At the HSE06 hybrid DFT level, YScAu2Ge2 (P3m1) shows a formation energy of -0.87 eV/atom. At the HSE06 hybrid DFT level, Pt6Ge2S (P-62m) shows a density of states within about 0.2 eV of the Fermi level of 0.236 states/eV per atom. According to vdW-DF-C09, ordered CdSn<sub>0.5</sub>Si<sub>0.5</sub>Bi<sub>2</sub> (I-4) has a calculated band gap of 0.00 eV. According to r2SCAN+rVV10, NaCl-type mercuric sulfide (remark: without LO-TO splitting) has a highest zone-center phonon frequency of 139 cm-1. As measured, HgS (P3121) has a highest zone-centre phonon of 342 cm⁻¹ (Raman and infrared spectroscopy). According to GGA-PBEsol, Ca<sub>2</sub>Ag (I4/mcm) has a density of states within about 0.4 eV of the Fermi level of 0.778 states/eV per atom. At the SevenNet-l3i5 (machine-learned potential) level, MnP-type NiSi (Pnma) (+2% uniaxial strain along [100]) shows an energy relative to the unstrained cell of 1.202 meV/atom and a uniaxial stress, positive in tension of 1.525 GPa. According to GGA-PBEsol, BeHg<sub>3</sub>S<sub>4</sub> (P-43m) has a lowest optical phonon at the zone centre (negative if imaginary) of 26.60 cm⁻¹ and a birefringence (extraordinary less ordinary index) of 0.000. According to HSE06 hybrid DFT, Zr<sub>2</sub>PdAu<sub>3</sub>Al<sub>2</sub> (P3m1) has a volume of 18.0 Å³/atom. At the DFT-LDA level, W3Se2Te4 (P3m1) shows a volume of 23.5 Å³/atom. At the HSE12s level, Ni<sub>2</sub>CuAl<sub>3</sub> (Cmmm) shows a calculated band gap of 0.00 eV. At the r2SCAN meta-GGA level, V<sub>2</sub>TiSiC<sub>4</sub> (P3m1) shows a density of states within about 0.2 eV of the Fermi level of 0.464 states/eV per atom. At the rSCAN level, Nb<sub>2</sub>W<sub>2</sub>RuC<sub>5</sub> (P3m1) shows a formation energy of -0.09 eV/atom.